DFT results

According to revPBE, silicon on the gallium site (SiGa) (site 6 of 6) in AsGa$_{6}$Sb$_{5}$ (Cm) (substitution level 1/18) (remark: doubtful: it includes the strain energy of another functional's geometry) has a substitutional energy of 1.09 eV. At the mBJ level, a neutral Ta interstitial in La2TaNbO8 (P2) (24-atom cell) shows a cell spin magnetic moment of 1 μB and a maximum local spin moment of 0.539 μB. At the PBE+D4 level, Cd$_{4}$MgSe$_{3}$Te$_{2}$ (R3m) shows a m$_{e}$* of 0.07 m₀. According to r²SCAN, rock salt BrNa (1 1 0) (Fm-3m) (4.2 Å thin film) has a specific surface energy of 0.28 J m⁻². As measured, BrNa (Fm-3m) has a surface energy of 0.178 J/m² ((001) face, extrapolated to 0 K, cleavage or contact angle). At the r²SCAN level, MnP-type GePd (0 1 0) (Pnma) (3.6 Å thin film) shows a specific surface energy of 1.00 J m⁻². At the SCAN level, iodine on the bromine site (IBr) in AgBr$_{6}$Cs$_{2}$In (I4/mmm) (substitution level 1/18) shows a calculated largest energy gap near the Fermi level of 0.514 eV and a calculated energy gap between occupied and unoccupied states of 0.488 eV. Experiment gives undoped AgBr6Cs2In (Fm-3m) an optical gap of 2.36 eV (powder, diffuse reflectance). According to r²SCAN, a 2D sheet of HfS$_{3}$ (P2$_{1}$/m) (3 monolayers) has an ionization potential of 6.20 eV. According to PET-OMat-S+D3(BJ) (machine-learned potential), a neutral sulfur vacancy (VS) in AuKS (Cmcm) (pure-element reservoirs, 24-atom supercell) has a ΔE$_{f}$ of 2.53 eV. According to HSE06@PBE, the (001) surface of SnGe2O6 (C2/c) (10.6 Å film) has a calculated min. direct gap of 2.991 eV. At the r2SCAN+SOC level, Si$_{2}$Th (1 1 0) (I4$_{1}$/amd) (4.3 Å thin film) shows a DOS within ~0.2 eV of E$_{F}$ of 0.509 states/eV per atom. At the LDA level, LaNiZn (10-10) (P-62m) (18.9 Å thin film) (remark: doubtful: it includes the strain energy of another functional's geometry) shows a specific surface energy of 1.40 J m⁻². At the r²SCAN level, AlBGaP$_{3}$ (0 1 0) (Imm2) (7.2 Å thin film) shows an ionization potential of 5.24 eV. According to PET-OMat-S (machine-learned potential), a neutral carbon vacancy (VC) (site 1 of 4) in C$_{4}$Si$_{3}$Ti (R3m) (pure-element reservoirs, 32-atom supercell) has a ΔE$_{f}$ of 1.61 eV. At the GGA-PBEsol level, Ge$_{2}$Si$_{4}$VW$_{2}$ (Cm) shows a DOS within ~0.4 eV of E$_{F}$ of 0.294 states/eV per atom and an enthalpy of mixing ΔH$_{mix}$ from the C2/m end members VW$_{2}$Si$_{6}$ and VW$_{2}$Ge$_{6}$ of 24.68 meV atom⁻¹. At the HSE06@PBE level, the (110) surface of ZrSnS4 (Imma) (7.6 Å film) shows a calculated min. direct gap of 1.927 eV. According to r²SCAN, lithium on the nickel site (LiNi) (9-fold site) in AlNiY (P31m) (substitution level 1/9) (remark: doubtful: the k-mesh, or the interpolation on it, may be too coarse) has a unit cell dimension a of 6.927 Å and a cell length c of 3.976 Å.